{"compound": "SnGeTe2", "space_group": "C2/m, No. 12", "system": "+0.75% biaxial strain in the (100) plane", "method": "PBE", "ΔE vs. the undeformed cell [meV per atom]": 0.650, "direction-averaged in-plane stress σip (positive for tension) [GPa]": 0.453}
{"compound": "MgGeTe3", "space_group": "Pm", "system": "-1.2% biaxial strain in the (001) plane", "method": "rev-vdW-DF2", "a-axis length [Å]": 9.883, "lattice parameter b [Å]": 4.275, "lattice parameter c [Å]": 14.02, "calculated density [g/cc]": 5.380, "average nearest-neighbor distance [Å]": 2.827, "minimum first-shell distance around Te [Å]": 2.786}
{"compound": "beta-magnesium arsenide", "system": "-1% biaxial strain in the (10-10) plane", "method": "GW (G0W0 from PBE)", "calculated E_gap [eV]": 1.27, "measured": "unstrained Mg3As2 (cubic, Ia-3): band gap = 2.6 eV"}
{"compound": "cubic perovskite cesium cadmium bromide", "system": "on the lattice of CsGeBr3", "method": "r2SCAN", "average electron effective mass [mₑ]": 0.19}
{"compound": "NiS", "space_group": "Cmc21", "method": "PBEsol", "remark": "doubtful", "formation enthalpy [eV per atom]": -0.37, "measured": "NiS (millerite, R3m): formation enthalpy = -82 kJ/mol (298.15 K)"}
{"compound": "lithium nitride hydride (Li4NH)", "space_group": "I4_1/a, No. 88", "system": "-1% biaxial strain in the (100) plane", "method": "MACE-MPA-0 (machine-learned potential)", "average volume per atom [Å3/atom]": 9.8, "measured": "unstrained Li4NH (I41/a): volume = 9.79 Å³/atom (293 K, diffraction)"}
{"compound": "Ga4TeSeS2", "system": "sheet, +2% biaxial strain in its plane", "method": "r2SCAN", "average nearest-neighbor distance [Å]": 2.448, "distance between the outermost atomic planes [Å]": 4.776, "minimum first-shell distance around Ga [Å]": 2.408, "longest Ga bond length in the first coordination shell [Å]": 2.637}
{"compound": "Fe3Co2Ni2", "space_group": "Cm", "system": "+4.5% biaxial strain in the (010) plane, other dimensions held", "method": "PBEsol", "electronic density of states at the Fermi level N(EF) [states/eV per atom]": 1.188, "degree of spin polarisation around EF [%]": -74.04, "maximum atom-resolved spin moment [μB]": 2.734, "ΔE vs. the undeformed cell [meV per atom]": 59.76, "direction-averaged in-plane stress σip (positive for tension) [GPa]": 17.15}